First-principles data

compound	symmetry	case	method	remark	result	experimental value
ordered PbS0.5Se0.5	R-3m	-	PBEsol	doubtful: it includes the strain energy of another functional's geometry	heat of formation -0.54 eV/atom	-
pyrite-type palladium diantimonide	-	-	MACE-MPA-0 (machine-learned potential)	-	average volume per atom 23.6 Å^3/atom	volume 22.45 Å³/atom (diffraction)
perovskite-type rubidium niobate	Amm2	-	r²SCAN	-	computed band gap 2.56 eV	-
Li6BSi2	P-62m	keeping the Ti6BSi2 lattice	revPBE	-	DOS near E_F (about ±0.2 eV) 0.467 states/eV per atom	-
HfSSe	-	2D form	PBEsol	-	harmonic average of the effective mass of holes over crystal directions 0.197 m_e	-
anatase-type zirconium(IV) oxide	-	-1% biaxial strain parallel to (110)	PBEsol	-	computed band gap 3.85 eV	unstrained ZrO2 (phase not stated): band gap 5.8 eV (indirect)
CuGaS2 (copper thiogallate)	P-6m2	-	PBE+D3(BJ)	-	heat of formation -0.32 eV/atom	-
Sn2PbSeTe2	P3m1	-	PET-OMat-S (machine-learned potential)	-	heat of formation -0.38 eV/atom	-
TiO2 (titanium(IV) oxide)	P3221	-1.6% biaxial strain parallel to (0001)	PET-OMAD-S (machine-learned potential)	-	total energy per atom referenced to zero strain 1.973 meV per atom; mean biaxial stress (tension positive) -1.005 GPa	-
Ca2ZrTaO6	P4/mmm	-	MACE-MPA-0 (machine-learned potential)	-	K_0 165 GPa	-
Al2TaNbO8	Cm	-	SevenNet-l3i5 (machine-learned potential)	without LO-TO splitting	top zone-centre optical mode 918 cm^-1	-
HfTiSn2O8	P3m1	+1.5% uniaxial strain along [0001]	PBE	doubtful	CBM effective mass 2.40 m_e	-